First-principles data

RS-DDH gives monoclinic barium tungsten oxide (BaWO4) (C2/c) a calculated widest gap near the Fermi level of 7.667 eV and a calculated gap between filled and empty levels of 7.667 eV.

rVV10 gives a bismuth atom occupying a platinum lattice site (Bi_Pt) in monoclinic PtSnS3Se (Cm) (1/6 substitution) a calculated widest gap near the Fermi level of 0.389 eV and a calculated gap between filled and empty levels of 0.000 eV.

r2SCAN predicts that a vanadium atom occupying a titanium lattice site in monoclinic TiAg2BaF8 (P2/m) (1/4 substitution) has a calculated widest gap near the Fermi level of 0.987 eV and a calculated gap between filled and empty levels of 0.987 eV.

GW (G₀W₀@r2SCAN) gives rhombohedral ScK3Cl6 (R-3) a calculated widest gap near the Fermi level of 8.019 eV and a calculated gap between filled and empty levels of 8.019 eV.

HSE03 predicts that a gold atom occupying a lithium lattice site (Au_Li) (site 2 of 2) in hexagonal dilithium peroxide (6.25% Au doping) has a calculated widest gap near the Fermi level of 3.607 eV and a calculated gap between filled and empty levels of 3.607 eV. Experimentally, undoped LiO (P63/mmc) has an optical gap of 3.0 eV (powder, 295 K, UV/Vis diffuse reflectance).

HSE06 predicts that TlGeF2Br (P-1) has a calculated widest gap near the Fermi level of 3.937 eV and a calculated gap between filled and empty levels of 3.937 eV.

r2SCANh gives lambda-manganese(IV) oxide (remark: not the ground state) a calculated widest gap near the Fermi level of 2.606 eV, a calculated gap between filled and empty levels of 2.606 eV and a largest spin moment on one atom of 2.765 μB. In experiments on MnO2 (P42/mnm), the ordered moment is 2.34 μB (for Mn). In experiments on MnO2 (β), the band gap is 0.26 eV (thermal gap from intrinsic conduction, intrinsic conductivity vs temperature).

r2SCAN predicts that an osmium atom occupying a ruthenium lattice site (Os_Ru) in orthorhombic RuMg2H4 (Cmcm) (1/8 substitution) has a calculated widest gap near the Fermi level of 1.218 eV and a calculated gap between filled and empty levels of 1.218 eV.

revTPSS gives a barium atom occupying a hafnium lattice site (Ba_Hf) in zircon-type hafnium orthosilicate (1/8 substitution) a calculated widest gap near the Fermi level of 4.724 eV and a calculated gap between filled and empty levels of 0.168 eV. Experimentally, undoped HfSiO4 (amorphous) has a band gap of 6.0 eV.

r2SCAN0 predicts that rhombohedral Mg12CSe11 (R3) (two solute atoms far from each other) has a calculated widest gap near the Fermi level of 1.285 eV, a net spin moment of the cell of 4 μB and a largest spin moment on one atom of 1.329 μB.

LDA predicts that a tin atom occupying an arsenic lattice site (Sn_As) (site 5 of 5) in monoclinic Al5GaAs5Sb (Pm) (1/20 substitution) has a calculated widest gap near the Fermi level of 0.951 eV and a calculated gap between filled and empty levels of 0.000 eV.

HSE06 predicts that tetragonal magnesium indium selenide (MgIn2Se4) (I-42m) has a calculated widest gap near the Fermi level of 1.993 eV and a calculated gap between filled and empty levels of 1.993 eV.

DD-r2SCANH predicts that Rh substituting for In in orthorhombic InS (Pnnm) (6.25% Rh) has a calculated widest gap near the Fermi level of 1.030 eV and a calculated gap between filled and empty levels of 1.030 eV. When undoped InS (Pnnm) is measured, the band gap is 1.9 eV (single crystal, 300 K, optical measurements).

HSE06 gives Ge (P43212) a calculated widest gap near the Fermi level of 0.921 eV and a calculated gap between filled and empty levels of 0.921 eV.

HISS predicts that orthorhombic ordered Sn0.5Ge0.125Si0.375 (Amm2) has a calculated widest gap near the Fermi level of 0.773 eV and a calculated gap between filled and empty levels of 0.773 eV.

HSE06 gives a potassium atom occupying a strontium lattice site (K_Sr) in tetragonal distrontium stannate (Sr2SnO4) (P4_2/ncm) (1/8 substitution) a calculated widest gap near the Fermi level of 3.761 eV, a calculated gap between filled and empty levels of 0.059 eV, a net spin moment of the cell of 1 μB and a largest spin moment on one atom of 0.369 μB. Experiment gives undoped Sr2SnO4 (Cmce) an optical gap of 4.6 eV (roughly, at an unstated temperature, by optical absorption).

HSE06 gives a neutral Li vacancy (3-fold site) in Li2S (Pnma) (48-atom cell) a calculated widest gap near the Fermi level of 4.984 eV and a calculated gap between filled and empty levels of 0.000 eV.

BLYP predicts that Na3Ca3AlP4 (P63mc) has a calculated widest gap near the Fermi level of 1.335 eV and a calculated gap between filled and empty levels of 1.335 eV.

r2SCAN gives a lithium atom occupying a sodium lattice site (Li_Na) (6-fold site) in monoclinic ZnNa2Ge2S6 (Cc) (1/8 substitution) a calculated widest gap near the Fermi level of 2.741 eV and a calculated gap between filled and empty levels of 2.741 eV. In the lab, undoped ZnNa2Ge2S6 (Cc) shows a band gap of 3.25 eV.

HSE06+D3(BJ) gives Ge substituting for B (site 2 of 2) in BS2 (P21/c) (1 in 8) (remark: doubtful: a hybrid seldom loses a moment, so this one has probably kept a false state from its start) a calculated widest gap near the Fermi level of 2.216 eV, a calculated gap between filled and empty levels of 0.000 eV, a net spin moment of the cell of 0.000 μB and a largest spin moment on one atom of 0.000 μB.

HSE06 gives an iridium atom occupying a rhodium lattice site (Ir_Rh) in tetragonal Rh2CdO4 (I4_1/amd) (1/8 substitution) a calculated widest gap near the Fermi level of 2.215 eV and a calculated gap between filled and empty levels of 2.215 eV.

r2SCAN+D3(BJ) predicts that MgB2F8 (C2/m) has a calculated widest gap near the Fermi level of 9.312 eV and a calculated gap between filled and empty levels of 9.312 eV.

HSE06 predicts that a neutral missing cadmium atom (v_Cd) (site 2 of 3) in orthorhombic Cd5Rb2As4 (Cmcm) (44 atoms/cell) has a calculated widest gap near the Fermi level of 0.295 eV and a calculated gap between filled and empty levels of 0.000 eV.

TPSS gives rocksalt lead sulphide a calculated widest gap near the Fermi level of 0.457 eV and a calculated gap between filled and empty levels of 0.457 eV. When it is measured, the band gap is 0.39 eV (300 K).